DFT results

Within MACE-MPA-0 (machine-learned potential), SnBa$_{6}$SiO$_{10}$ (space group I$\bar{4}$2m, No. 121) (remark: without LO-TO splitting) is found to have a top optical phonon of 819 cm⁻¹.

Within GGA-PBE, NiAs-type TiAs (space group P63/mmc) (+1.6% biaxial strain in the (0001) plane) (remark: without LO-TO splitting) is found to have a top optical phonon of 262 cm⁻¹.

Within PET-OMat-S (machine-learned potential), MoW$_{2}$Nb (space group P4mm, No. 99) (remark: without LO-TO splitting) is found to have a top optical phonon of 251 cm⁻¹.

Within PET-MAD-S 1.6+D3(BJ) (machine-learned potential), hexagonal indium nitride (-0.75% biaxial strain in the (10-10) plane) (remark: without LO-TO splitting) is found to have a top optical phonon of 584 cm⁻¹. As measured, InN (F-43m) has a highest zone-centre phonon of 457 cm⁻¹ (film, Raman scattering).

Within MACE-MPA-0 (machine-learned potential), Sn$_{2}$SSe (space group R$\bar{3}$m, No. 166) (on the lattice of Pb2SSe) (remark: without LO-TO splitting) is found to have a top optical phonon of 160 cm⁻¹.

Within MACE-MPA-0 (machine-learned potential), YAuOTe (space group P3m1) (remark: without LO-TO splitting) is found to have a top optical phonon of 336 cm⁻¹.

Al$_{4}$SbPAs$_{2}$ (space group Pm, No. 6) was studied in PET-MAD-S 1.6 (machine-learned potential) (remark: without LO-TO splitting), where its top optical phonon equals 397 cm⁻¹.

Within SevenNet-0 (machine-learned potential), Ru2CoPtSi8 (space group R-3m) (remark: without LO-TO splitting) is found to have a top optical phonon of 354 cm⁻¹.